First-principles data

Compound  Space group  System  Functional  Remark  Result  measured
HgZnSe2  P3m1  -  r2SCAN  -  average volume per atom 26.0 Å^3/atom  -
ScTaO4  I41md  -  PBEsol  -  average volume per atom 11.8 Å^3/atom  -
Sc2InGaN4  I4/mmm  +3% biaxial strain in the (001) plane  MACE-MPA-0 (machine-learned potential)  -  ΔE vs. the undeformed cell 19.32 meV/atom; ⟨σ_∥⟩ (tension positive) 8.400 GPa  -
BaAgBi  P63/mmc  under an applied pressure of 1.5 GPa  r2SCAN  -  lowest q = 0 optical phonon frequency ν_opt (minus sign if imaginary) 35.17 cm^-1  -
Pb3CdSe4  R-3m  same cell size and shape as Pb3ZnSe4  PBE  -  mean NN distance 2.981 Å; Cd-site bond length averaged over the 6 nearest neighbours 2.875 Å  -
ordered Mg0.5Zn0.5SnO3  R3  -  SevenNet-0+D3(BJ) (machine-learned potential)  -  elastic stiffness constant C44 44.55 GPa; Poisson's ratio (Hill) 0.337; polycrystalline longitudinal sound velocity 6.095 km s⁻¹; isotropic aggregate V_S 3.024 km s⁻¹; Debye temperature from elastic wave velocities 446.8 K  -
BiSbSe3  -  sheet, +1% biaxial strain in its plane  HSE06  -  calculated band gap 1.08 eV  -
silver gallate  R-3m  same cell size and shape as AgInO2  PBEsol  without LO-TO splitting  highest-frequency Γ mode without LO–TO splitting 513 cm^-1  unstrained AgGaO2 (3-layer polytype, R-3m): highest zone-centre phonon = 674 cm⁻¹ (powder, Raman)
LiPtIn2  Fm-3m  -  PBEsol  -  ρ_calc 10.38 g/cc; mean NN distance 2.820 Å; lattice parameter a 6.512 Å; Pt-site bond length averaged over the 8 nearest neighbours 2.820 Å  -
NbRu  P4/mmm  -  PBE  -  density of states N(E) averaged over approximately E_F ± 0.2 eV 1.202 states/eV per atom; average Fermi velocity 4.504 10⁵ m/s  -
SnMgO2  P4mm  -  HSE06@PBE  -  calculated minimum direct band gap 2.923 eV  -
chromium(III) nitride  P-6m2  +2.4% (11-20) biaxial strain  AM05  -  density of states N(E) averaged over approximately E_F ± 0.2 eV 0.668 states/eV per atom; average Fermi velocity 3.424 10⁵ m/s; ΔE vs. the undeformed cell 25.71 meV/atom; ⟨σ_∥⟩ (tension positive) 21.42 GPa  -
Pb2CuTeO6  I4/m  -  LDA  -  highest spin moment of any atom 0.552 μB  -
Pt3CoSiGe3  Pm  -  PET-OMat-S (machine-learned potential)  without LO-TO splitting  highest-frequency Γ mode without LO–TO splitting 373 cm^-1  -
ScInGa2O6  P-3m1  +1% (0001) biaxial strain  PBEsol  -  lattice parameter a 3.344 Å; unit-cell edge length c 11.77 Å; ρ_calc 5.762 g/cc; mean NN distance 1.985 Å; smallest first-neighbour distance of oxygen 1.931 Å; longest O–neighbour distance in the first coordination sphere 2.196 Å  -
ordered Cd0.5Hg0.5S  P-4m2  -  HSE06  -  calculated minimum direct band gap 0.937 eV  -
Mn3Fe3GaGe  P4mm  +2.25% biaxial strain in the (001) plane, other dimensions held  MACE-MPA-0 (machine-learned potential)  -  ΔE vs. the undeformed cell 8.230 meV/atom; ⟨σ_∥⟩ (tension positive) 4.580 GPa  -
InAl2P3  P3m1  [1-100] axis strained by +2%, remaining dimensions unchanged  GW (G0W0@PBE)  -  calculated band gap 1.87 eV  -
PbGePAs  R3m  -  GLLB-SC  doubtful  harmonic mean of the directional hole effective masses 0.423 m0  -
NiCuAl2  P4/mmm  +0.5% (100) biaxial strain  MACE-MPA-0 (machine-learned potential)  -  lowest q = 0 optical phonon frequency ν_opt (minus sign if imaginary) 131.5 cm^-1  -
Li3Sb  Fm-3m  +2.4% biaxial strain in the (111) plane  MACE-MPA-0 (machine-learned potential)  -  average volume per atom 18.5 Å^3/atom  unstrained Li3Sb (Fm-3m): volume = 17.64 Å³/atom (diffraction)
ordered In0.5Ga0.5N  R3m  -  PBE  -  average volume per atom 13.9 Å^3/atom  -
ErHf  P-6m2  -  r2SCAN+D3(BJ)  doubtful: it includes the strain energy of another functional's geometry  heat of formation 0.33 eV atom⁻¹  -
bismuth orthoniobate  I-4m2  -  PBE  doubtful  CBM effective mass 0.51 m0  -